DFT results

[DFT (LDA)] NbSnS₂Se₂ in P2/m, under biaxial strain of -2.4% in the (100) plane: electronic DOS in a window of about ±0.2 eV centered on the Fermi energy = 0.465 states/eV per atom, average in-plane stress (tensile positive) = -3.073 GPa
[DFT-PBEsol] high-temperature V₃O₅, under biaxial strain of -1% in the (001) plane: electronic DOS in a window of about ±0.4 eV centered on the Fermi energy = 0.652 states/eV per atom, DOS spin polarization near EF = 73.17 %, largest atomic spin magnetic moment = 1.595 μ_B, strain-induced change in total energy = 2.013 meV per atom, average in-plane stress (tensile positive) = -2.507 GPa; vs expt.: unstrained V3O5 (P2/c): ordered moment = 1.05 μB (for V, 1.5 K, neutron powder diffraction)
[revPBE] CaCd2As2 in P-3m1: volume per atom = 25.5 Å³/atom; vs expt.: volume = 23.99 Å³/atom (diffraction)
[DFT-PBEsol] GeSi₂O₆ in C222, under biaxial strain of -1.5% in the (001) plane: lattice constant a = 5.066 Å, b-axis length = 8.913 Å, unit-cell edge length c = 5.773 Å, mass per unit volume = 2.864 g/cm³, mean nearest-neighbour (NN) spacing = 1.627 Å, d_min(O–first shell) = 1.611 Å